Relaxed structures from a DFT study of interstitial Fe in ZrO2 (Pca21)

They can include metastable forms and reference structures, such as a clean host or a free molecule. Learned potentials proposed many of the starting structures, and made any amorphous part.

A periodic cell (FeO64Zr32, atomic moments summing to 2 μB), relaxed in r2SCAN with forces of up to 0.15 eV/Å left:
97
Lattice="10.5722 0 0 5.2861 -10.1442 0 5.2861 0 -10.1948" pbc="T T T"
Zr 10.728 -8.931 -10.182
Zr 15.992 -8.932 -10.181
Zr 15.995 -3.878 -10.189
O 14.657 -10.01 -8.917
O 19.915 -9.935 -8.908
O 17.251 -5.256 -8.911
O 11.99 -5.224 -8.926
O 14.624 -4.907 -8.906
O 9.282 -4.826 -8.925
O 6.677 -0.209 -8.928
O 11.995 -0.18 -8.91
O 14.047 -7.411 -8.552
O 16.571 -7.953 -8.365
O 8.586 -7.274 -8.414
O 11.262 -2.868 -8.374
O 13.92 -2.166 -8.388
O 11.28 -7.94 -8.341
O 5.959 -2.885 -8.35
O 8.606 -2.167 -8.339
Zr 13.074 -9.075 -7.637
Zr 18.324 -8.962 -7.646
Zr 15.708 -6.253 -7.632
Zr 10.236 -6.219 -7.618
Zr 7.729 -3.865 -7.648
Zr 13.042 -3.817 -7.63
Zr 5.107 -1.166 -7.65
Zr 10.414 -1.189 -7.632
Fe 12.629 -6.636 -7.468
O 9.145 -9.942 -6.362
O 6.48 -5.248 -6.357
O 11.752 -5.219 -6.359
O 14.43 -4.839 -6.354
O 6.503 -0.214 -6.357
O 11.788 -0.179 -6.358
O 14.449 -9.963 -6.338
O 9.087 -4.852 -6.337
O 12.489 -7.959 -5.809
O 7.207 -7.944 -5.822
O 15.158 -7.25 -5.815
O 9.812 -7.248 -5.804
O 7.199 -2.874 -5.798
O 12.482 -2.842 -5.82
O 4.552 -2.17 -5.819
O 9.846 -2.185 -5.805
Zr 10.725 -8.948 -5.106
Zr 16.016 -8.95 -5.089
Zr 8.049 -6.245 -5.074
Zr 5.43 -3.864 -5.095
Zr 10.714 -3.867 -5.077
Zr 8.081 -1.186 -5.075
Zr 13.369 -1.157 -5.087
Zr 13.396 -6.231 -5.035
O 9.347 -9.931 -3.808
O 14.632 -9.942 -3.804
O 6.691 -5.233 -3.808
O 11.985 -5.222 -3.801
O 9.336 -4.862 -3.811
O 14.638 -4.868 -3.799
O 6.694 -0.171 -3.81
O 11.989 -0.166 -3.807
O 5.995 -7.932 -3.277
O 11.283 -7.922 -3.306
O 8.618 -7.234 -3.258
O 5.98 -2.854 -3.269
O 11.267 -2.854 -3.263
O 3.336 -2.167 -3.264
O 8.623 -2.165 -3.252
O 13.937 -7.264 -3.236
Zr 10.405 -6.236 -2.568
Zr 7.758 -8.94 -2.54
Zr 13.034 -8.95 -2.543
Zr 5.121 -6.245 -2.531
Zr 7.746 -3.861 -2.546
Zr 13.041 -3.86 -2.534
Zr 5.11 -1.162 -2.542
Zr 10.403 -1.158 -2.535
O 9.127 -9.941 -1.255
O 14.419 -9.931 -1.261
O 6.493 -5.233 -1.274
O 11.772 -5.24 -1.265
O 3.847 -4.87 -1.268
O 9.144 -4.845 -1.269
O 1.205 -0.162 -1.263
O 6.478 -0.162 -1.26
O 9.863 -7.253 -0.79
O 7.19 -7.923 -0.737
O 12.478 -7.936 -0.735
O 4.564 -7.234 -0.703
O 1.915 -2.876 -0.706
O 7.2 -2.853 -0.726
O 4.557 -2.188 -0.726
O 9.855 -2.166 -0.712
Zr 8.109 -6.235 -0.046
Zr 13.342 -6.235 -0.017
Zr 5.433 -3.879 0.001
Zr 2.797 -1.184 0
Zr 8.079 -1.158 -0.011

A periodic cell (FeO64Zr32, atomic moments summing to 2 μB), relaxed in r2SCAN with forces of up to 0.22 eV/Å left:
97
Lattice="10.5722 0 0 5.2861 -10.1442 0 5.2861 0 -10.1948" pbc="T T T"
Zr 16.191 -8.979 -10.166
Zr 10.724 -8.943 -10.18
Zr 18.676 -6.236 -10.193
Zr 13.356 -6.127 -10.184
Zr 10.731 -3.864 -10.179
Zr 8.103 -1.234 -10.178
Zr 13.416 -1.188 -10.193
Fe 13.799 -8.559 -10.009
O 14.68 -9.98 -8.905
O 19.952 -9.949 -8.903
O 17.286 -5.254 -8.908
O 11.982 -5.233 -8.884
O 9.357 -4.875 -8.904
O 14.64 -4.84 -8.904
O 6.716 -0.211 -8.902
O 12.059 -0.199 -8.885
O 11.274 -7.945 -8.364
O 16.62 -7.947 -8.353
O 8.652 -7.254 -8.37
O 13.943 -7.24 -8.357
O 6.021 -2.878 -8.37
O 11.3 -2.865 -8.356
O 8.665 -2.212 -8.37
O 13.947 -2.18 -8.348
Zr 15.705 -6.25 -7.653
Zr 13.036 -8.964 -7.579
Zr 18.382 -8.953 -7.62
Zr 10.416 -6.249 -7.634
Zr 7.773 -3.896 -7.635
Zr 13.064 -3.865 -7.622
Zr 5.142 -1.188 -7.641
Zr 10.432 -1.184 -7.624
O 9.165 -9.964 -6.354
O 6.51 -5.265 -6.354
O 9.153 -4.886 -6.355
O 14.448 -4.881 -6.357
O 11.806 -0.19 -6.357
O 14.443 -9.976 -6.346
O 11.798 -5.254 -6.35
O 6.504 -0.183 -6.348
O 15.148 -7.275 -5.854
O 7.239 -7.961 -5.808
O 12.492 -7.931 -5.783
O 9.863 -7.265 -5.825
O 7.234 -2.883 -5.814
O 12.519 -2.886 -5.802
O 4.592 -2.199 -5.818
O 9.876 -2.199 -5.813
Zr 10.736 -8.951 -5.077
Zr 16.025 -8.959 -5.116
Zr 8.1 -6.258 -5.088
Zr 13.398 -6.246 -5.09
Zr 5.46 -3.89 -5.09
Zr 10.741 -3.895 -5.082
Zr 8.102 -1.192 -5.081
Zr 13.399 -1.193 -5.094
O 9.366 -9.965 -3.82
O 14.661 -9.959 -3.811
O 6.733 -5.254 -3.802
O 12.012 -5.265 -3.806
O 9.368 -4.892 -3.809
O 14.669 -4.893 -3.805
O 6.726 -0.181 -3.816
O 12.001 -0.205 -3.818
O 5.997 -7.943 -3.339
O 8.671 -7.277 -3.289
O 13.954 -7.262 -3.283
O 6.017 -2.863 -3.276
O 11.291 -2.884 -3.262
O 3.373 -2.201 -3.276
O 8.66 -2.179 -3.257
O 11.295 -7.962 -3.249
Zr 7.751 -8.961 -2.591
Zr 13.088 -8.962 -2.566
Zr 13.067 -3.895 -2.557
Zr 5.154 -6.265 -2.532
Zr 10.415 -6.267 -2.531
Zr 7.775 -3.869 -2.546
Zr 5.141 -1.173 -2.548
Zr 10.437 -1.174 -2.54
O 9.155 -9.972 -1.275
O 14.466 -9.94 -1.262
O 11.799 -5.262 -1.259
O 6.486 -5.187 -1.268
O 3.862 -4.874 -1.261
O 9.179 -4.843 -1.279
O 6.576 -0.228 -1.278
O 1.235 -0.147 -1.258
O 7.097 -7.788 -0.908
O 12.557 -7.925 -0.766
O 9.862 -7.257 -0.694
O 4.573 -7.244 -0.718
O 1.938 -2.886 -0.742
O 7.251 -2.884 -0.694
O 4.595 -2.187 -0.731
O 9.899 -2.169 -0.706
Zr 10.751 -3.885 0

A periodic cell (FeO128Zr64, charge +2), relaxed in r2SCAN:
193
Lattice="0 10.1442 10.1948 0 10.1442 -10.1948 -10.5722 10.1442 0" pbc="T T T"
O -1.087 10.269 -8.883
O -3.846 15.039 -8.919
O -6.481 15.429 -8.916
O -1.924 13.01 -8.399
O -7.172 18.122 -8.379
Zr -5.43 14.04 -7.654
Zr -8.058 16.411 -7.651
Zr -2.79 11.349 -7.62
Zr -0.217 8.88 -7.543
O -4.058 15.041 -6.368
O -6.704 15.414 -6.37
O -9.374 20.142 -6.437
O -1.461 10.313 -6.331
O -8.67 17.441 -5.872
O -0.739 7.926 -5.801
O -3.36 12.341 -5.816
O -5.984 13.038 -5.824
O -0.736 13.026 -5.829
O -3.35 17.425 -5.837
O -5.988 18.081 -5.839
O -8.692 22.523 -5.712
Zr -2.522 8.95 -5.072
Zr -5.128 11.338 -5.095
Zr -7.749 14.03 -5.106
Zr -2.48 14.046 -5.1
Zr -10.393 16.368 -5.087
Zr -5.113 16.4 -5.101
Zr -7.754 19.085 -5.098
Zr -10.456 21.483 -5.084
O -9.145 20.103 -3.856
O -1.201 5.261 -3.811
O -3.868 9.965 -3.816
O -6.502 10.333 -3.796
O -1.223 10.323 -3.813
O -9.132 15.034 -3.822
O -3.867 15.018 -3.809
O -6.489 15.396 -3.823
O -1.22 15.406 -3.817
O -3.852 20.107 -3.813
O -6.49 20.48 -3.821
O -9.146 25.17 -3.818
O -1.922 7.961 -3.257
O -4.562 12.332 -3.255
O -7.194 13.019 -3.284
O -1.911 13.02 -3.296
O -9.835 17.419 -3.296
O -4.566 17.408 -3.275
O -7.197 18.102 -3.296
O -1.932 18.099 -3.275
O -7.193 23.177 -3.295
O -9.877 22.456 -3.238
Zr -0.152 3.891 -2.551
Zr -5.433 8.948 -2.555
Zr -0.132 8.974 -2.563
Zr -8.119 11.319 -2.623
Zr -2.763 11.324 -2.579
Zr -5.435 14.026 -2.569
Zr -8.079 16.426 -2.569
Zr -2.801 16.403 -2.557
Zr -8.073 21.476 -2.569
Zr -2.783 6.26 -2.545
Zr -0.149 14.028 -2.549
Zr -5.421 19.121 -2.55
O -1.409 5.267 -1.27
O -4.002 9.924 -1.278
O -1.383 10.35 -1.269
O -4.071 15.008 -1.258
O -9.352 15.075 -1.281
O -6.669 15.411 -1.294
O -1.411 15.418 -1.273
O -9.318 20.101 -1.288
O -4.05 20.105 -1.262
O -6.686 20.489 -1.276
O -9.337 25.176 -1.276
O -6.796 10.366 -1.215
O -3.266 12.382 -0.781
O -8.659 12.46 -0.812
O -8.642 27.544 -0.787
O -0.682 2.898 -0.728
O -3.322 7.259 -0.722
O -5.971 7.961 -0.744
O -0.663 7.968 -0.739
O -0.667 13.057 -0.71
O -8.6 17.404 -0.725
O -3.332 17.407 -0.726
O -5.973 18.105 -0.734
O -0.709 18.095 -0.743
O -8.599 22.487 -0.738
O -3.342 22.499 -0.742
O -5.972 23.187 -0.72
O -6.077 12.898 -0.639
Zr -2.47 3.897 -0.007
Zr -5.091 6.251 -0.008
Zr -7.742 8.844 0.006
Zr -2.412 8.944 -0.005
Zr -4.849 11.315 0.028
Zr -10.42 11.356 0.029
Zr -2.435 14.07 0.001
Zr -7.792 14.212 -0.032
Zr -10.407 16.425 0.007
Zr -5.088 16.427 -0.007
Zr -7.74 19.119 -0.009
Zr -2.453 19.104 0.004
Zr -10.368 21.485 -0.014
Zr -5.098 21.485 0
Zr -7.751 24.186 -0.005
Zr -10.4 26.549 -0.03
Fe -7.318 11.599 0.23
O -8.72 10.365 1.085
O -1.206 5.262 1.277
O -3.702 9.98 1.31
O -1.137 10.342 1.291
O -6.258 10.36 1.266
O -3.834 15.046 1.28
O -9.134 15.068 1.287
O -6.49 15.405 1.271
O -1.18 15.435 1.287
O -9.098 20.122 1.27
O -3.796 20.127 1.29
O -6.462 20.481 1.28
O -9.126 25.229 1.279
O -7.248 12.966 1.672
O -9.762 27.707 1.707
O -4.538 7.289 1.798
O -1.879 7.94 1.809
O -4.471 12.389 1.81
O -1.885 13.046 1.811
O -9.831 17.426 1.82
O -4.559 17.414 1.82
O -7.196 18.11 1.826
O -1.929 18.077 1.838
O -9.818 22.505 1.813
O -4.561 22.486 1.832
O -7.2 23.193 1.823
O -9.882 12.37 1.887
Zr -2.784 6.266 2.54
Zr -0.122 8.97 2.546
Zr -5.413 14.044 2.52
Zr -0.132 14.037 2.54
Zr -5.422 19.116 2.545
Zr -8.06 21.485 2.541
Zr -0.163 3.906 2.557
Zr -5.382 8.96 2.564
Zr -2.718 11.36 2.587
Zr -8.075 16.439 2.565
Zr -2.795 16.388 2.555
Zr -8.064 11.431 2.771
O -1.424 5.27 3.833
O -4.051 9.981 3.839
O -6.7 10.291 3.846
O -1.398 10.326 3.847
O -9.34 15.036 3.834
O -4.071 15.007 3.822
O -6.684 15.396 3.814
O -1.412 15.402 3.838
O -9.328 20.109 3.818
O -4.077 20.105 3.842
O -6.695 20.484 3.836
O -9.333 25.187 3.821
O -6.083 12.939 4.225
O -0.696 7.959 4.374
O -3.353 12.352 4.39
O -0.71 13.016 4.351
O -8.625 17.406 4.381
O -3.354 17.393 4.372
O -5.989 18.096 4.364
O -8.628 22.481 4.375
Zr -2.466 8.956 5.108
Zr -5.108 11.332 5.1
Zr -2.467 14.036 5.108
Zr -7.747 14.086 5.114
Zr -10.417 16.408 5.101
Zr -5.113 16.404 5.084
Zr -7.748 19.106 5.085
Zr -10.404 21.47 5.08
O -1.207 10.342 6.391
O -3.848 15.05 6.374
O -6.488 15.404 6.366
O -9.147 20.092 6.353
O -4.564 12.352 6.898
O -1.918 13.037 6.927
O -9.855 17.409 6.916
O -4.558 17.434 6.905
O -7.2 18.102 6.918
O -9.853 22.489 6.894
Zr -2.789 11.33 7.647
Zr -8.082 16.396 7.62
Zr -0.153 8.967 7.651
Zr -5.429 14.036 7.656
O -4.05 15.039 8.921
O -6.697 15.416 8.918
O -9.394 20.142 8.914
O -1.433 10.352 8.956

A periodic cell (FeO128Zr64, charge +4, atomic moments summing to 1.9 μB), relaxed in r2SCAN:
193
Lattice="0 10.1442 10.1948 0 10.1442 -10.1948 -10.5722 10.1442 0" pbc="T T T"
O -1.055 10.233 -8.857
O -3.851 15.033 -8.916
O -6.485 15.423 -8.905
O -1.914 12.971 -8.419
O -7.149 18.11 -8.352
Zr -2.799 11.336 -7.601
Zr -5.438 14.023 -7.644
Zr -8.058 16.381 -7.634
Zr -0.222 8.842 -7.504
O -9.378 20.174 -6.458
O -4.067 15.027 -6.36
O -6.719 15.398 -6.359
O -6.718 20.372 -6.353
O -1.477 10.281 -6.311
O -8.72 17.45 -5.909
O -3.368 17.421 -5.85
O -0.767 7.89 -5.791
O -3.382 12.322 -5.808
O -5.998 13.02 -5.811
O -0.768 12.999 -5.836
O -6.003 18.051 -5.847
O -8.758 22.532 -5.61
Zr -2.545 8.924 -5.056
Zr -5.141 11.32 -5.082
Zr -7.759 14.01 -5.097
Zr -2.493 14.03 -5.092
Zr -10.409 16.34 -5.073
Zr -5.12 16.385 -5.094
Zr -7.772 19.048 -5.084
Zr -10.511 21.466 -5.053
O -9.167 20.08 -3.862
O -1.217 5.247 -3.804
O -3.888 9.942 -3.802
O -1.248 10.291 -3.796
O -9.148 15.019 -3.815
O -3.88 15.002 -3.799
O -6.502 15.381 -3.822
O -1.236 15.386 -3.807
O -3.873 20.1 -3.814
O -6.51 20.463 -3.824
O -9.164 25.149 -3.807
O -6.522 10.32 -3.746
O -7.205 13.009 -3.259
O -1.912 12.989 -3.309
O -9.835 17.406 -3.301
O -4.568 17.398 -3.278
O -7.2 18.079 -3.308
O -1.94 18.084 -3.275
O -7.188 23.152 -3.315
O -1.931 7.938 -3.249
O -4.569 12.315 -3.245
O -9.906 22.419 -3.197
Zr -8.153 11.305 -2.661
Zr -0.177 3.883 -2.551
Zr -0.141 8.954 -2.552
Zr -2.765 11.303 -2.585
Zr -5.422 14.024 -2.588
Zr -8.088 16.42 -2.576
Zr -2.808 16.395 -2.551
Zr -8.088 21.457 -2.566
Zr -2.79 6.242 -2.535
Zr -5.433 8.905 -2.55
Zr -0.161 14.005 -2.531
Zr -5.429 19.111 -2.543
O -1.416 5.248 -1.261
O -4.021 9.918 -1.267
O -1.397 10.331 -1.256
O -9.352 15.045 -1.278
O -6.655 15.407 -1.301
O -1.416 15.41 -1.264
O -9.325 20.075 -1.281
O -4.063 20.094 -1.254
O -6.697 20.472 -1.272
O -9.345 25.161 -1.266
O -4.079 14.991 -1.245
O -6.882 10.415 -1.137
O -8.604 12.425 -0.751
O -3.246 12.391 -0.799
O -0.729 18.076 -0.751
O -3.357 22.499 -0.754
O -8.666 27.525 -0.82
O -0.66 2.886 -0.72
O -3.354 7.265 -0.735
O -0.672 7.941 -0.739
O -6.023 7.982 -0.724
O -0.67 13.05 -0.694
O -8.604 17.372 -0.723
O -3.344 17.396 -0.722
O -5.981 18.088 -0.737
O -8.603 22.473 -0.738
O -5.985 23.175 -0.716
O -6.083 12.854 -0.61
Zr -7.802 14.28 -0.059
Zr -2.48 3.881 0.004
Zr -5.099 6.238 -0.003
Zr -2.407 8.919 0.008
Zr -4.747 11.327 0.046
Zr -2.423 14.077 0.014
Zr -10.418 16.413 0.021
Zr -5.081 16.43 0.001
Zr -7.746 19.101 -0.005
Zr -2.457 19.091 0.015
Zr -10.372 21.47 -0.008
Zr -5.107 21.473 0.012
Zr -7.764 24.171 0.007
Zr -10.412 26.538 -0.033
Zr -7.793 8.743 0.082
Zr -10.454 11.353 0.068
Fe -7.312 11.56 0.23
O -8.606 10.478 1.058
O -6.212 10.377 1.233
O -1.208 5.24 1.286
O -3.671 9.995 1.325
O -1.126 10.327 1.308
O -3.822 15.047 1.293
O -9.122 15.051 1.297
O -6.491 15.332 1.275
O -1.171 15.432 1.303
O -9.092 20.107 1.279
O -3.79 20.116 1.303
O -6.464 20.461 1.293
O -9.136 25.247 1.291
O -7.279 12.832 1.535
O -9.689 27.808 1.614
O -4.53 7.292 1.782
O -1.874 7.914 1.797
O -4.447 12.403 1.803
O -1.882 13.034 1.807
O -9.829 17.409 1.819
O -4.56 17.402 1.828
O -1.914 18.048 1.838
O -7.189 18.073 1.819
O -9.812 22.498 1.813
O -4.562 22.478 1.834
O -7.208 23.183 1.834
O -9.866 12.356 1.945
Zr -2.786 6.25 2.549
Zr -5.377 14.048 2.535
Zr -0.137 14.016 2.548
Zr -0.178 3.889 2.572
Zr -5.366 8.936 2.583
Zr -0.126 8.953 2.554
Zr -2.696 11.364 2.62
Zr -8.083 16.433 2.586
Zr -2.793 16.383 2.568
Zr -5.428 19.103 2.557
Zr -8.065 21.47 2.553
Zr -8.051 11.503 2.956
O -1.434 5.251 3.842
O -9.345 15.013 3.844
O -4.088 14.982 3.835
O -6.675 15.368 3.825
O -9.341 20.094 3.828
O -9.342 25.175 3.831
O -4.064 9.979 3.851
O -1.411 10.304 3.867
O -1.425 15.376 3.851
O -4.091 20.086 3.856
O -6.709 20.466 3.862
O -6.255 12.815 4.06
O -0.749 12.973 4.339
O -0.709 7.935 4.371
O -3.42 12.37 4.377
O -8.637 17.387 4.384
O -3.372 17.372 4.376
O -6.006 18.076 4.368
O -8.647 22.461 4.401
Zr -2.474 8.931 5.122
Zr -5.128 11.308 5.107
Zr -2.48 14.021 5.126
Zr -7.761 14.106 5.147
Zr -10.437 16.394 5.112
Zr -5.124 16.395 5.091
Zr -7.762 19.081 5.095
Zr -10.422 21.445 5.088
O -1.221 10.33 6.412
O -3.86 15.041 6.382
O -6.5 15.386 6.373
O -9.167 20.068 6.36
O -4.575 12.351 6.871
O -1.923 13.017 6.929
O -9.863 17.399 6.912
O -4.57 17.421 6.905
O -7.202 18.082 6.922
O -9.86 22.479 6.918
Zr -8.097 16.375 7.619
Zr -0.165 8.953 7.669
Zr -2.805 11.311 7.656
Zr -5.434 14.018 7.675
O -4.058 15.032 8.932
O -6.706 15.409 8.928
O -9.433 20.15 8.945
O -1.457 10.346 8.981

A periodic cell (FeO128Zr64, atomic moments summing to 2.1 μB), relaxed in r2SCAN with forces of up to 0.13 eV/Å left:
193
Lattice="0 10.1442 10.1948 0 10.1442 -10.1948 -10.5722 10.1442 0" pbc="T T T"
O -1.259 10.353 -8.916
O -3.865 15.041 -8.92
O -6.504 15.412 -8.926
O -9.269 19.907 -8.827
O -7.218 18.087 -8.353
O -1.955 13.053 -8.348
Zr -2.805 11.328 -7.655
Zr -5.446 14.041 -7.662
Zr -0.209 8.936 -7.636
Zr -8.102 16.396 -7.647
O -1.44 10.324 -6.358
O -4.069 15.033 -6.371
O -6.709 15.407 -6.375
O -9.381 20.095 -6.32
O -0.724 7.94 -5.788
O -3.351 12.336 -5.817
O -5.991 13.032 -5.839
O -0.719 13.036 -5.82
O -8.63 17.398 -5.801
O -3.349 17.411 -5.824
O -5.99 18.1 -5.814
O -8.664 22.501 -5.806
Zr -2.492 8.953 -5.095
Zr -5.121 11.339 -5.114
Zr -7.764 14.037 -5.114
Zr -2.484 14.037 -5.104
Zr -10.408 16.386 -5.099
Zr -5.122 16.399 -5.103
Zr -7.772 19.108 -5.089
Zr -10.417 21.49 -5.087
O -1.199 5.251 -3.803
O -3.867 9.965 -3.828
O -6.508 10.332 -3.834
O -1.219 10.334 -3.819
O -9.136 15.029 -3.811
O -3.86 15.034 -3.821
O -6.504 15.408 -3.829
O -1.22 15.411 -3.818
O -9.141 20.115 -3.803
O -3.854 20.109 -3.817
O -6.496 20.488 -3.816
O -9.144 25.184 -3.815
O -1.936 7.967 -3.252
O -4.564 12.338 -3.278
O -7.19 13.022 -3.31
O -1.918 13.031 -3.286
O -9.86 17.426 -3.283
O -4.577 17.414 -3.272
O -7.212 18.123 -3.265
O -1.93 18.107 -3.271
O -9.865 22.485 -3.257
O -7.215 23.181 -3.281
Zr -8.111 11.334 -2.654
Zr -5.448 8.959 -2.552
Zr -0.148 8.982 -2.556
Zr -2.779 11.327 -2.584
Zr -5.438 14.033 -2.561
Zr -8.103 16.437 -2.581
Zr -2.802 16.408 -2.56
Zr -5.434 19.123 -2.551
Zr -0.146 3.866 -2.522
Zr -2.797 6.258 -2.546
Zr -0.154 14.047 -2.547
Zr -8.082 21.485 -2.55
O -1.423 5.265 -1.262
O -4.007 9.927 -1.289
O -6.681 10.393 -1.282
O -1.401 10.356 -1.274
O -4.057 15.04 -1.275
O -9.364 15.108 -1.277
O -1.416 15.427 -1.273
O -6.675 15.485 -1.304
O -9.344 20.112 -1.268
O -4.058 20.117 -1.274
O -6.703 20.495 -1.274
O -9.348 25.187 -1.268
O -8.741 12.535 -0.912
O -3.31 12.368 -0.774
O -0.723 2.88 -0.705
O -3.341 7.259 -0.713
O -5.999 7.974 -0.73
O -0.695 7.975 -0.73
O -6.003 13.062 -0.719
O -0.691 13.054 -0.717
O -8.624 17.423 -0.716
O -3.341 17.422 -0.733
O -5.975 18.139 -0.707
O -0.703 18.117 -0.713
O -8.63 22.486 -0.722
O -3.357 22.487 -0.73
O -5.992 23.184 -0.732
O -8.659 27.568 -0.726
Zr -2.478 3.886 0
Zr -5.126 6.268 -0.008
Zr -7.781 8.978 0.031
Zr -2.454 8.959 -0.012
Zr -10.346 11.326 0.049
Zr -4.946 11.322 0.002
Zr -2.462 14.066 -0.01
Zr -7.765 14.251 -0.031
Zr -10.428 16.431 0.006
Zr -5.09 16.444 -0.016
Zr -7.763 19.123 -0.007
Zr -2.472 19.137 -0.008
Zr -10.404 21.487 -0.006
Zr -5.124 21.484 -0.008
Zr -7.762 24.19 -0.01
Zr -10.406 26.561 0.008
Fe -7.421 11.709 0.165
O -1.218 5.27 1.283
O -3.816 9.958 1.292
O -6.486 10.32 1.277
O -1.202 10.337 1.279
O -3.871 15.033 1.272
O -9.157 15.058 1.29
O -1.232 15.403 1.276
O -6.512 15.453 1.268
O -9.141 20.114 1.271
O -3.874 20.104 1.273
O -6.503 20.492 1.275
O -9.146 25.157 1.274
O -4.576 7.272 1.826
O -1.921 7.949 1.812
O -4.544 12.345 1.824
O -7.238 13.024 1.777
O -1.929 13.028 1.806
O -9.86 17.423 1.827
O -4.578 17.409 1.826
O -7.229 18.124 1.838
O -1.951 18.092 1.816
O -9.862 22.479 1.833
O -4.577 22.484 1.818
O -7.217 23.18 1.816
O -9.907 12.313 1.866
O -9.904 27.475 1.883
Zr -2.805 6.259 2.539
Zr -0.156 8.969 2.541
Zr -5.463 14.032 2.531
Zr -0.161 14.037 2.535
Zr -2.813 16.393 2.547
Zr -5.444 19.118 2.534
Zr -8.082 21.481 2.537
Zr -0.175 3.899 2.558
Zr -5.444 8.953 2.566
Zr -8.167 11.26 2.584
Zr -2.775 11.341 2.566
Zr -8.095 16.436 2.567
O -1.429 5.266 3.829
O -4.068 9.965 3.831
O -6.716 10.319 3.837
O -1.423 10.323 3.828
O -9.363 15.042 3.833
O -4.078 15.021 3.82
O -6.716 15.4 3.815
O -1.429 15.401 3.831
O -9.346 20.099 3.812
O -4.074 20.104 3.822
O -6.705 20.479 3.819
O -9.354 25.159 3.832
O -6.003 13.02 4.343
O -0.722 13.016 4.345
O -0.707 7.958 4.37
O -3.344 12.334 4.385
O -8.639 17.408 4.382
O -3.356 17.402 4.372
O -5.996 18.092 4.362
O -8.627 22.47 4.371
Zr -2.479 8.957 5.102
Zr -5.127 11.335 5.095
Zr -7.77 14.04 5.094
Zr -2.475 14.034 5.102
Zr -10.42 16.409 5.103
Zr -5.123 16.398 5.088
Zr -7.754 19.106 5.076
Zr -10.416 21.47 5.061
O -9.154 20.093 6.347
O -1.211 10.338 6.37
O -3.852 15.042 6.372
O -6.498 15.412 6.369
O -4.569 12.349 6.913
O -1.921 13.034 6.929
O -9.867 17.415 6.926
O -4.573 17.418 6.92
O -7.217 18.109 6.914
O -9.861 22.487 6.852
Zr -2.791 11.334 7.646
Zr -5.442 14.042 7.641
Zr -0.159 8.975 7.652
Zr -8.097 16.419 7.65
O -1.413 10.334 8.916
O -4.069 15.039 8.92
O -6.708 15.421 8.918
O -9.326 20.141 8.906
